Calculated properties

According to WC, the (010) surface of In2GaP3 [Imm2] (18.2 Å film) has an ionization energy of 5.01 eV.
According to HSE06@PBE, a 2D slab of 4H-CdI2 [P6_3mc, hexagonal] (3 layers) has a calculated minimum direct band gap of 3.289 eV. Experimentally, CdI2 (P63mc) has a smallest direct gap of 3.8 eV (at an unstated temperature, by optical reflectivity, on a single crystal).
According to SCAN, tetragonal TaNb2WRu2 [P4mm, tetragonal] has a N(E) within ~0.4 eV of E_F of 0.833 states/eV per atom.
At the r2SCAN level, orthorhombic LiCa2Mg2B3N6 [Fmmm, orthorhombic] shows an atomic volume of 11.3 Å³/atom.
According to optB88-vdW, the (110) surface of zinc-blende Si0.5Ge0.5 (15.7 Å film, hydrogen-capped) has an ionization energy of 4.72 eV.
According to PBE, the (110) surface of cubic LaAu2Sn [Fm-3m, cubic] (5.1 Å film) has an average nearest-neighbor distance of 3.021 Å, a vertical distance between the film's topmost and bottommost nuclei of 2.804 Å and a minimum interatomic distance of 2.989 Å.
According to PBE, the (100) surface of monoclinic IrCo4 [C2/m, monoclinic] (10.9 Å film) has a net spin moment of 1.43 μ_B/atom.
According to PBEsol, tetragonal WSi2 [I4/mmm] has an a-axis length of 3.204 Å and a unit-cell parameter c of 7.820 Å. In the lab, WSi2 (I4/mmm) shows a = 3.211 Å (tetragonal).
At the PBE level, neutral tantalum on the hafnium site in cubic HfTa3C4 [Pm-3m, cubic] (32-atom cell) (remark: doubtful) shows a N(E) within ~0.4 eV of E_F of 0.329 states/eV per atom.
At the LDA level, a 2D slab of monoclinic HfPt3S3Se5 [Pm, monoclinic] (2 layers) (remark: doubtful) shows an electron affinity χ of 5.17 eV.
According to PBEsol, the (11-20) surface of ScAlN2 [P3m1] (10.0 Å film) has an ionization energy of 4.33 eV.
At the LDA level, Mo2AsP [Pmc21] shows a N(E) within ~0.2 eV of E_F of 0.595 states/eV per atom.
At the rev-vdW-DF2 level, trigonal ordered YIn0.5Ga1.5N3 [P31m, trigonal] (remark: doubtful) shows a hole conductivity effective mass (directional harmonic mean) of 4.308 m0.
According to PBE, BaSr2CdFe2O6 [Cm] has a net spin moment of 0.53 μ_B/atom.
At the optB86b-vdW level, monoclinic SiGe2P4 [P2_1/m, monoclinic] (remark: doubtful: it includes the strain energy of another functional's geometry) shows an enthalpy of mixing ΔH_mix from the P63/m end members Si3P4 and Ge3P4 of 6.624 meV/atom.
According to r2SCAN, the (100) surface of tetragonal Pb3Sn2SeTe4 [I4mm, tetragonal] (6.7 Å film) has an electron affinity χ of 4.10 eV.
According to HSE06@PBE, a 2D slab of trigonal ordered In0.5Ga0.5Se [P-3m1, trigonal] (1 layer) (remark: doubtful) has an electron affinity χ of 4.14 eV.
According to LDA, phosphorus-site arsenic in zinc-blende GaP [F-43m, cubic] (1 in 16) has a calculated largest gap near E_F of 1.419 eV and a calculated energy gap between occupied and unoccupied states of 1.419 eV. When undoped GaP (F-43m) is measured, the band gap is 2.26 eV (300 K).
At the PBE level, tetragonal Zr3N4 [I4_1/amd, tetragonal] shows an a-axis length of 6.480 Å and a unit-cell parameter c of 9.156 Å.
According to PBE, a thin (10-10)-oriented layer of Al (about 7 Å thick, with Ru for the outermost Al) has a calculated electronic band gap of 0.00 eV.
At the BLYP level, silicon-site boron in cubic HfSiO4 [F-43m, cubic] (1 in 4) shows a cell spin magnetic moment of 1 μ_B and a largest atomic spin magnetic moment of 0.173 μ_B.
At the PBEsol level, the (010) surface of monoclinic ordered Ga0.5Al0.5N [Cm, monoclinic] (7.9 Å film) shows a surface energy γ of 2.15 J m⁻².
According to LDA, a neutral O interstitial in Bi2O2Se [I4/mmm] (25-atom cell, from the pure elements) (remark: doubtful: it includes the strain energy of another functional's geometry) has a defect formation energy of -0.91 eV.
According to PBE, titanium-site tin in rhombohedral BaTiO3 [R3m, rhombohedral] (1 in 7) has a ΔE_sub of 4.75 eV.
At the rVV10 level, a 2D slab of monoclinic VNi3Te8 [C2/m, monoclinic] (2 layers) shows a net spin moment of 0.14 μ_B/atom.
According to PBE, monoclinic TaReSi4 [C2/m, monoclinic] has a ΔH_f of -0.38 eV atom⁻¹.
At the LDA level, a 2D slab of CdI2-type HfSe2 (1 layer) shows a cleavage energy of 0.23 J m⁻².
At the HSE06 level, a 2D slab of monoclinic MnZnBr4 [P2/m, monoclinic] (1 layer) shows a largest atomic spin magnetic moment of 4.542 μ_B.
At the LDA level, delta-GaSe [P6_3mc, hexagonal] shows a calculated minimum direct band gap of 0.594 eV. In the lab, GaSe (P63mc) shows a band gap of 3.0 eV (film, 2 layers, 77 K, scanning tunnelling spectroscopy).
At the LDA level, carbon-site boron in trigonal Cr3TaCN3 [P3m1, trigonal] (1 in 4) shows a ΔE_sub of 0.56 eV.
According to r2SCAN, In substituting for Ge in Co4GeSi3 [R3] (1 in 4) has a calculated energy gap between occupied and unoccupied states of 0.000 eV.
According to MS2, arsenic-site tellurium in rhombohedral SrAg4AsSb [R3m, rhombohedral] (1 in 4) has a N(E) within ~0.4 eV of E_F of 0.179 states/eV per atom.